First-principles data

compound	symmetry	system	functional	atomic volume [Å³ per atom]	experimental value
Al2 Ni1 Ta1	#119	+2% axial strain in the [110] direction	DFT (PBE)	15.0	-
Ag1 Al1 Ni2	#156	-1.2% (10-10) biaxial strain	EAM (force field)	14.0	-
NiCu3	R-3m	-	PET-OMat-S (machine-learned potential)	11.5	-
Co1 Si1 Ti2	#216	-1% (001) biaxial strain	DFT-LDA	12.6	-
K1 La1 O2	#166	-	DFT (PBE)	19.0	volume = 18.49 Å³/atom (diffraction)
Pb2 S6 Sn1 Ti1	#38	at 1 GPa	AM05	26.8	-
Ru (elemental ruthenium)	-	at 4 GPa	EAM (force field)	13.5	Ru (P63/mmc) at ambient pressure: volume = 13.55 Å³/atom (diffraction)
orthorhombic zinc silicon nitride	#33	at 5 GPa	DFT-LDA	9.8	-
CoCO3	R-3c	-	r2SCAN meta-GGA	9.3	volume = 9.37 Å³/atom (diffraction)
Si8 Ta1 W3	#10	-	r2SCAN meta-GGA	13.7	-
Cd1 Hg1 Se3 Zn1	#44	-2.25% axial strain in the [100] direction	DFT (PBE)	27.9	-
Al1 As3 In2	#9	-1% (010) biaxial strain	DFT (PBEsol)	25.9	-
Mg1 S2 Se2 Zn3	#156	-1.5% axial strain in the [0001] direction	MACE-MPA-0 (machine-learned potential)	22.6	-
B8 aluminum monophosphide	-	-0.5% (0001) biaxial strain	DFT-LDA	15.5	-
GaSb (gallium(III) antimonide)	-	-	rSCAN	28.8	-
ceria (CeO2)	Fm-3m	-	PBE+D3	13.5	volume = 13.19 Å³/atom (295 K, diffraction)
Be3Al	P-6m2	-	DFT (PBEsol)	10.8	-
Sr3HfTiO7	I4mm	-1.2% uniaxial strain along [100]	DFT (PBEsol)	13.6	-
Ge1 La2	#194	-	DFT (PBE)	28.5	-
Ti5Al2C3	R-3m	-1% biaxial strain in the (0001) plane	DFT (PBE)	13.1	-
Al6 Cu2 Ru1	#139	at 3 GPa	DFT-LDA	15.3	-
B2NP	Amm2	at 1 GPa	r²SCAN+D3(BJ)	12.1	-
Y3GaN4	Cmmm	-	CHGNet 0.3.0 (machine-learned potential)	13.7	-
O6 Sr2 Ti1 Zr1	#38	at 4 GPa	SevenNet-l3i5+D3(BJ) (machine-learned potential)	13.2	-
F4 Ga4 Mg1 N4 Zn1	#216	-	SevenNet-0 (machine-learned potential)	12.5	-
ordered GaTe0.5S0.5	#187	-	PBE+D3(BJ)	25.7	-
N6 Nb4 Ta1 Zr1	#12	+2% (100) biaxial strain	DFT (PBEsol)	10.9	-
GdMn4P12	Im-3	-	PBE+U	14.7	-
zinc-blende InSb	F-43m	-	PET-OMat-S (machine-learned potential)	36.5	volume = 34.12 Å³/atom (diffraction)
Ge1 O6 Si2	#21	+1% (001) biaxial strain	DFT (PBE)	15.0	-
Lu1 O14 Sc5 Ta2	#5	+3.6% (001) biaxial strain	PET-MAD-S 1.6+D3(BJ) (machine-learned potential)	12.1	-
Ba1 C1 Co2 N1	#69	+3% (001) biaxial strain	MACE-MPA-0 (machine-learned potential)	17.8	-